Within DFT-r2SCAN, cadmium nickel selenide (CdNiSe₂) [R3m, no. 160] (under biaxial strain of +1.6% in the (0001) plane) is found to have a density of states within about 0.2 eV of the Fermi level of 0.480 states/eV per atom, a mean Fermi velocity of 3.310 10⁵ m/s, a spin polarisation near the Fermi level of -32.33 % and a largest spin moment on one atom of 1.201 μB.
cerium oxide (CeO) [R3m, no. 160] (at 9 gigapascals) was studied in DFT-PBEsol (remark: not the ground state), where its change in volume equals -7.954 %.
GeBi2Sb2Te7 [P-3m1] was studied in rev-vdW-DF2, where its energy of formation equals -0.2 eV/atom.
A two-dimensional crystal of zirconium sulfide (ZrS₂) (uniaxial ε = +2% along the shortest lattice translation) was studied in r²SCAN+rVV10, where its electron affinity equals 5.2 eV.
hafnium niobium vanadium oxide (HfNbV₂O₈) [P2/m, no. 10] (under biaxial strain of +4.5% in the (001) plane) was studied in DFT (LDA), where its lattice constant a equals 4.818 Å, its lattice constant b equals 3.146 Å, its lattice constant c equals 8.691 Å, its density equals 6.318 g/cm³, its mean distance to the nearest neighbour equals 1.958 Å and its shortest distance from Hf to its first shell of neighbours equals 2.058 Å.
Within DFT-PBEsol, zirconium titanium silicide (ZrTi₃Si₈) [Amm2, no. 38] (uniaxial [010] strain of +1.6%) is found to have a density of states within about 0.4 eV of the Fermi level of 0.297 states/eV per atom, an energy relative to the unstrained cell of 2.501 meV/atom and a uniaxial stress, positive in tension of 3.510 GPa.
Within DFT-r2SCAN, Sn4SSe2Te [Pmmm] is found to have a longest distance from S to its first shell of neighbours of 3.047 Å.
Within PET-OMAD-S+D3(BJ) (machine-learned potential), TiSiC₂ [P3m1, no. 156] is found to have an elastic constant C44 of 41.20 GPa, a Poisson's ratio (Hill average) of 0.326, a longitudinal speed of sound in a polycrystal of 8.839 km/s, a transverse speed of sound in a polycrystal of 4.487 km/s and an elastic Debye temperature of 665.8 K.
Within PET-OMat-S (machine-learned potential), barium iron tin oxide (BaFe₂SnO₆) [P4/mmm, no. 123] is found to have a shear modulus (Hill average) of 51.92 GPa, a Young's modulus (Hill average) of 138.6 GPa, an elastic constant C11 of 170.8 GPa, an elastic constant C12 of 134.5 GPa, an elastic constant C13 of 103.9 GPa and an elastic constant C33 of 234.6 GPa.
Within PBE+D3(BJ), W₃MoS₃Se₅ [P3m1, no. 156] is found to have a mean electron mass of 0.64 m_e.
1T-TiTe2 [P-3m1] was studied in DFT (LDA), where its volume equals 25 Å³/atom. Measurements on TiTe2 (P-3m1) find a volume of 26.76 Å³/atom (diffraction).
hafnium titanium tantalum oxide (HfTi₂TaO₈) [Pm, no. 6] was studied in DFT-r2SCAN, where its volume equals 11 Å³/atom.
Within PET-MAD-S 1.6 (machine-learned potential), Ag3Cu3Sn2 [Pm] (-1% uniaxial strain along [001]) is found to have an energy relative to the unstrained cell of 0.284 meV/atom and a uniaxial stress, positive in tension of -0.588 GPa.
Within DFT-PBEsol, AgAl3 [P4/mmm] (-1% biaxial strain in the (001) plane) is found to have a volume of 16 Å³/atom.
AuGaSeTe [P-3m1] was studied in DFT (LDA), where its volume equals 24 Å³/atom.
nickel nitride (Ni₄N) [Pm3̄m, no. 221] was studied in DFT-PBEsol, where its density of states within about 0.2 eV of the Fermi level equals 1.535 states/eV per atom, its spin polarisation near the Fermi level equals -45.63 %, its largest spin moment on one atom equals 0.664 μB and its energy relative to the P-43m structure equals -119.9 meV/atom.
Within rev-vdW-DF2, tin gallium sulfide (Sn₂Ga₂S₅) [P3̄m1, no. 164] is found to have an energy of formation of -0.6 eV/atom.
Mo2Se3Te [P3m1] was studied in DFT (LDA), where its theoretical band gap equals 0.3 eV. Experimentally, Mo2Se3Te (alloy, P63/mmc) has an optical gap of 1.42 eV (1 layer, photoluminescence peak).
Within PBE+D3(BJ), W₄S₇Te [P3m1, no. 156] is found to have an energy of formation of -0.8 eV/atom.
zinc-blende ZnS [F4̄3m, no. 216] (shear strain of +2.4% between the [001] and [110] directions) was studied in GW (G0W0@PBE), where its theoretical smallest direct gap equals 3.296 eV. When unstrained ZnS (cubic, F-43m) is measured, the band gap is 3.8 eV (single crystal).
Within MACE-MPA-0+D3(BJ) (machine-learned potential), yttrium gallium nitride (Y₅GaN₆) [P6̄m2, no. 187] is found to have a shear modulus (Hill average) of 49.57 GPa, a Young's modulus (Hill average) of 130.3 GPa and a Poisson's ratio (Hill average) of 0.314.
Within DFT-PBE, gallium aluminum phosphide (Ga₄AlP₅) [Imm2, no. 44] (under biaxial strain of -1.2% in the (001) plane) is found to have a theoretical band gap of 1.5 eV.
LiNbO3-type LiTaO₃ (-4.5% equibiaxial strain in (0001), other strain components zero) was studied in HSE06@PBE, where its theoretical smallest direct gap equals 5.971 eV. Measurements on unstrained LiTaO3 (R3c) find a smallest direct gap of 4.9 eV (298 K).
Within PBEsol+D3(BJ), CdMg₂ZnS₃Se [Cm, no. 8] (+2.4% equibiaxial strain in (001), other strain components zero) is found to have a mean electron mass of 0.18 m_e.